DFT results

r²SCAN run on MnAl31O47F (space group P1, triclinic) finished: bulk modulus = 249 GPa
r²SCAN run on monoclinic double perovskite Sr2ScNbO6 finished: bulk modulus = 162 GPa
r²SCAN run on In2AsP (space group I-42d) finished: bulk modulus = 63 GPa
r²SCAN+rVV10 run on MgCd4Se5 (space group I-4) finished: bulk modulus = 53 GPa
r²SCAN+rVV10 run on W2TeSe3 (space group P63/mmc, hexagonal) finished: bulk modulus = 47 GPa
r²SCAN run on NaCu6Rh9O18 (space group C2/m, monoclinic) finished: bulk modulus = 89 GPa
r²SCAN+D4 run on BiTa3Te5 (space group Cm, monoclinic) finished: bulk modulus = 38 GPa
r²SCAN run on NbP (niobium monophosphide) (space group P-6m2, hexagonal) finished: bulk modulus = 192 GPa; vs expt.: NbP (I41md): bulk modulus = 207 GPa (synchrotron XRD in a diamond anvil cell)
r²SCAN run on Ta2MoS6 (space group P63/mcm, hexagonal) finished: bulk modulus = 41 GPa
r²SCAN+rVV10 run on Ac3MgIr (space group Pnma, orthorhombic) finished: bulk modulus = 35 GPa
r²SCAN run on MgGeN2 (space group I-42d) finished: bulk modulus = 164 GPa
r²SCAN run on Ba3Co(CN)3 (space group P63/m, hexagonal) finished: bulk modulus = 56 GPa
r²SCAN run on Ti2CdN (space group C2/m, monoclinic) finished: bulk modulus = 140 GPa
r²SCAN run on Be5Sb2Te4 (space group I41/amd) finished: bulk modulus = 58 GPa
GGA-PBEsol run on CsCuTeS7 (space group P21, monoclinic) finished: bulk modulus = 7 GPa
r²SCAN run on Mo3Te3I (space group R-3, rhombohedral) finished: bulk modulus = 37 GPa